Sr2ZrNbO6 (space group I4/m, No. 87) was studied in r2SCAN meta-GGA, where its cell volume per atom equals 13.5 A^3/atom. LiAgSn (space group P6_3/mmc, No. 194) was studied in DFT (PBE), where its cell volume per atom equals 20.2 A^3/atom. Pb2TiSnO6 (space group Fm-3m, No. 225) was studied in DFT (PBEsol), where its cell volume per atom equals 12.8 A^3/atom. CoNi2Si6 (space group Immm, No. 71) was studied in DFT (PBEsol), where its cell volume per atom equals 12.7 A^3/atom. Within PBE+D3, LiAlTe2 (space group Amm2) is found to have a cell volume per atom of 26.2 A^3/atom. NbS (space group P-6m2, No. 187) was studied in WC, where its cell volume per atom equals 15.2 A^3/atom. Measurements on NbS (P-6m2) find a volume of 15.55 Å³/atom (diffraction). ferroelectric LiTaO3 was studied in DFT (PBE), where its cell volume per atom equals 10.9 A^3/atom. In the lab, it shows a volume of 10.56 Å³/atom (diffraction). Within optB88-vdW, PtTe (space group R-3m, No. 166) ((10-10) plane strained biaxially by -2.4%) is found to have a cell volume per atom of 23.7 A^3/atom. When unstrained PtTe (R-3m) is measured, the volume is 22.65 Å³/atom (diffraction). ZrPtP2Br2 (space group Pm, No. 6) was studied in rev-vdW-DF2, where its cell volume per atom equals 22.4 A^3/atom. AgPt (space group P-6m2, No. 187) was studied in BLYP, where its cell volume per atom equals 17.7 A^3/atom. Within r2SCAN meta-GGA, Ti2SiGeO8 (space group Immm, No. 71) ((001) plane strained biaxially by +0.5%) is found to have a cell volume per atom of 9.6 A^3/atom. Within rigid-ion Morse (force field), GeTi3O8 (space group Pmmm) is found to have a cell volume per atom of 10.2 A^3/atom. HfZrN2 (space group C2/m, No. 12) ((010) plane strained biaxially by +2.4%) was studied in DFT (PBEsol), where its cell volume per atom equals 11.9 A^3/atom. Within PET-MAD-S 1.6 (machine-learned potential), GaAlNAs (space group Pmm2, No. 25) is found to have a cell volume per atom of 16.1 A^3/atom. Within PBE+D3(BJ), Hf3Te4 (space group R-3m, No. 166) ((0001) plane strained biaxially by +1.5%) is found to have a cell volume per atom of 27.5 A^3/atom. RbLi2SrSe4 (space group I4mm, No. 107) was studied in DFT-LDA, where its cell volume per atom equals 22.9 A^3/atom.